{"formula": "rock-salt InAs", "sg": "Fm-3m", "xc": "SevenNet-0 (machine-learned potential)", "cell volume per atom [Å³ per atom]": 23.8, "measured": "InAs (F-43m): volume = 27.79 Å³/atom (diffraction)"}
{"formula": "Sr2AuSb", "sg": "Fm-3m", "xc": "r2SCAN", "cell volume per atom [Å³ per atom]": 30.7}
{"formula": "IrPt5", "sg": "C2/m", "case": "pressure: 4 GPa", "xc": "PET-MAD-S 1.6 (machine-learned potential)", "cell volume per atom [Å³ per atom]": 14.9}
{"formula": "Y4Pt4Ga", "sg": "C2/m", "xc": "HSE03", "cell volume per atom [Å³ per atom]": 21.7}
{"formula": "ZrIr7", "sg": "Fm-3m", "xc": "PBEsol", "cell volume per atom [Å³ per atom]": 14.6}
{"formula": "Y6WS12", "sg": "R-3", "xc": "r2SCAN", "cell volume per atom [Å³ per atom]": 23.3}
{"formula": "C5H4N2O3Te2", "sg": "P-1", "xc": "r²SCAN+D3(BJ)-ATM", "cell volume per atom [Å³ per atom]": 13.9}
{"formula": "CaPr2Sc2O7", "sg": "I4/mmm", "xc": "PBEsol", "cell volume per atom [Å³ per atom]": 13.5}
{"formula": "Y2ScGaN4", "sg": "I-4m2", "xc": "PBEsol", "cell volume per atom [Å³ per atom]": 12.5}
{"formula": "Sr2LiCuP2", "sg": "Pmm2", "xc": "HISS+SOC", "cell volume per atom [Å³ per atom]": 21.5}
{"formula": "Cu2InSn", "sg": "Amm2", "xc": "r2SCAN", "cell volume per atom [Å³ per atom]": 17.8}
{"formula": "SrAg2Te2", "sg": "C2/c", "xc": "r²SCAN-L", "cell volume per atom [Å³ per atom]": 31.3}
{"formula": "TiIr2", "sg": "Fd-3m", "xc": "HSE06", "cell volume per atom [Å³ per atom]": 15.5}
{"formula": "TlInO2", "sg": "Ima2", "xc": "HSE06", "cell volume per atom [Å³ per atom]": 18.9}
{"formula": "Pt2Ni2AgRu3", "sg": "P1", "xc": "PET-OMat-S (machine-learned potential)", "cell volume per atom [Å³ per atom]": 14.0}
{"formula": "CsUAuS3", "sg": "Cmcm", "xc": "r2SCAN", "remark": "doubtful: the cell isn't fully relaxed", "cell volume per atom [Å³ per atom]": 27.7}
{"formula": "Fe2RuB3", "sg": "R32", "xc": "HISS", "cell volume per atom [Å³ per atom]": 8.4}
{"formula": "Ge7C", "sg": "Pm", "xc": "SevenNet-0 (machine-learned potential)", "remark": "doubtful: it relaxed to a cell whose proportions differ from the given one's by over 8%", "cell volume per atom [Å³ per atom]": 19.8}
{"formula": "Pt3Zn2Sn", "sg": "P-3m1", "xc": "rMS-RPBEl", "cell volume per atom [Å³ per atom]": 15.4}
{"formula": "Nb3TeI7", "sg": "P3m1", "case": "+0.8% uniaxial deformation along [11-20]", "xc": "rev-vdW-DF2", "cell volume per atom [Å³ per atom]": 31.9}
{"formula": "Cu3ZnAl2", "sg": "Imma", "case": "-2.4% biaxial strain in the (001) plane", "xc": "r2SCAN", "cell volume per atom [Å³ per atom]": 12.3}
{"formula": "β-HgS", "sg": "F-43m", "case": "+0.75% biaxial strain in the (001) plane", "xc": "PBEsol", "cell volume per atom [Å³ per atom]": 25.6, "measured": "unstrained HgS (F-43m): volume = 25.05 Å³/atom (diffraction)"}
{"formula": "C2H6Se6", "sg": "P21/c", "xc": "r²SCAN+D3(BJ)", "cell volume per atom [Å³ per atom]": 18.6}
{"formula": "NiSn4", "sg": "P3121", "xc": "r²SCAN+rVV10", "cell volume per atom [Å³ per atom]": 22.5}
{"formula": "CO14", "sg": "R-3m", "xc": "r²SCAN+D3(BJ)", "remark": "doubtful: two programs disagree under rVV10", "cell volume per atom [Å³ per atom]": 12.4}
{"formula": "huntite-type YAl3B4O12", "case": "pressure: 4 GPa", "xc": "HSE06", "cell volume per atom [Å³ per atom]": 8.8, "measured": "YAl3B4O12 (R32) at ambient pressure: volume = 9.03 Å³/atom (diffraction)"}
{"formula": "LuTaO4", "sg": "I41/a", "xc": "r2SCAN", "cell volume per atom [Å³ per atom]": 11.9, "measured": "LuTaO4 (P2/c): volume = 11.92 Å³/atom (diffraction)"}
{"formula": "IrRu8", "sg": "I4/mmm", "xc": "GAM", "cell volume per atom [Å³ per atom]": 13.8}
{"formula": "Mg2RuFeO6", "sg": "R3", "case": "R3 order with 23% unlike pairs", "xc": "PBEsol", "remark": "doubtful", "cell volume per atom [Å³ per atom]": 10.2}
{"formula": "Fe5Ni7", "sg": "Cmmm", "xc": "r2SCAN", "cell volume per atom [Å³ per atom]": 11.1}
{"formula": "Ba2TlPCl2", "sg": "P-6m2", "xc": "PBEsol", "cell volume per atom [Å³ per atom]": 33.5}
{"formula": "TiNbMn4", "sg": "P-3m1", "xc": "HSE03", "cell volume per atom [Å³ per atom]": 12.4}